Simulation summary

With DFT-PBEsol, we obtain for RhBa2 (P-3m1) (same cell size and shape as Ba2Au) an electron-phonon resistivity at 300 K of 47.3 μΩ·cm.

Calculations on Zn3Ba2 (Immm) (same cell size and shape as Ca2Zn3) with DFT-r2SCAN yield an electron-phonon resistivity at 300 K of 63.0 μΩ·cm.

With DFT-r2SCAN, we obtain for Pd3Rh (I4/mmm) (same cell size and shape as RhCu3) an electron-phonon resistivity at 300 K of 7.2 μΩ·cm.

With DFT-r2SCAN, we obtain for MoTa3Si2C2 (P3m1) an electron-phonon resistivity at 300 K of 32.2 μΩ·cm.

Calculations on Al4Ni3Pt (Im-3m) with DFT-r2SCAN yield an electron-phonon resistivity at 300 K of 9.5 μΩ·cm.

With DFT-PBEsol, we obtain for BaPtGa (P63/mmc) an electron-phonon resistivity at 300 K of 32.0 μΩ·cm.

With DFT-PBEsol, we obtain for CaAgGaAl2 (I4mm) an electron-phonon resistivity at 300 K of 12.6 μΩ·cm.

Calculations on Sn2ZrSc3 (P-4m2) with DFT-r2SCAN yield an electron-phonon resistivity at 300 K of 87.4 μΩ·cm.

Calculations on GaCuLaMg (F-43m) with DFT-r2SCAN yield an electron-phonon resistivity at 300 K of 29.9 μΩ·cm.

Calculations on ZrAg (P-3m1) with DFT-PBEsol yield an electron-phonon resistivity at 300 K of 50.4 μΩ·cm.

Calculations on AlY3Mg2 (P-3m1) (same cell size and shape as Mg2Y3In) with DFT-r2SCAN yield an electron-phonon resistivity at 300 K of 40.3 μΩ·cm.

With DFT-r2SCAN, we obtain for TaTi2GeSi5 (C2) an electron-phonon resistivity at 300 K of 13.4 μΩ·cm.

Calculations on Mo6Ti (R-3m) with DFT-r2SCAN yield an electron-phonon resistivity at 300 K of 6.8 μΩ·cm.

Calculations on Ni2PdSn (P4/mmm) with DFT-r2SCAN (remark: doubtful) yield an electron-phonon resistivity at 300 K of 42.3 μΩ·cm.

With DFT-r2SCAN, we obtain for Nb2Hf2CN3 (P-3m1) an electron-phonon resistivity at 300 K of 51.4 μΩ·cm.

Calculations on AlIrO4 (Cmmm) with DFT-r2SCAN (remark: doubtful) yield an electron-phonon resistivity at 300 K of 24.9 μΩ·cm.

With DFT-r2SCAN, we obtain for AgInSn (Ima2) an electron-phonon resistivity at 300 K of 23.1 μΩ·cm.

With DFT-r2SCAN, we obtain for GaZr6Si (Pm-3) (remark: doubtful) an electron-phonon resistivity at 300 K of 97.4 μΩ·cm.

Calculations on La3N2S (P-3m1) with DFT-r2SCAN yield an electron-phonon resistivity at 300 K of 37.2 μΩ·cm.

With DFT-PBEsol, we obtain for Ti2VNi (P4/mmm) an electron-phonon resistivity at 300 K of 32.0 μΩ·cm.

Calculations on Al4Cu (R-3m) with DFT-r2SCAN yield an electron-phonon resistivity at 300 K of 5.1 μΩ·cm.

With DFT-r2SCAN, we obtain for ScCaGe2 (Amm2) (same cell size and shape as YScGe2) an electron-phonon resistivity at 300 K of 48.8 μΩ·cm.

With DFT-r2SCAN, we obtain for Sc3GeS2 (P-3m1) an electron-phonon resistivity at 300 K of 36.3 μΩ·cm.

With DFT-PBEsol, we obtain for InZrSc (I4mm) an electron-phonon resistivity at 300 K of 27.8 μΩ·cm.

With DFT-r2SCAN, we obtain for Al5Cu (P-3m1) an electron-phonon resistivity at 300 K of 5.9 μΩ·cm.

With DFT-PBEsol, we obtain for NbWMo (P3m1) an electron-phonon resistivity at 300 K of 4.0 μΩ·cm.

Calculations on Ir2Nb (Cmcm) with DFT-PBEsol yield an electron-phonon resistivity at 300 K of 34.7 μΩ·cm.

With DFT-PBEsol, we obtain for Ni2HfSi2 (I4/mmm) an electron-phonon resistivity at 300 K of 12.0 μΩ·cm.

Calculations on TaMoAs2 (Imm2) (-2% biaxial strain in the (100) plane) with DFT-PBEsol yield an electron-phonon resistivity at 300 K of 25.6 μΩ·cm.

With DFT-r2SCAN, we obtain for InHf2C (R-3m) an electron-phonon resistivity at 300 K of 12.4 μΩ·cm. Measurements on InHf2C (P63/mmc) find a resistivity of 20 μΩ cm (polycrystal, 295 K).

With DFT-r2SCAN, we obtain for CaGaN (P4/nmm) an electron-phonon resistivity at 300 K of 13.9 μΩ·cm.

Calculations on Ni2AgSn2 (P3m1) with DFT-r2SCAN yield an electron-phonon resistivity at 300 K of 10.3 μΩ·cm.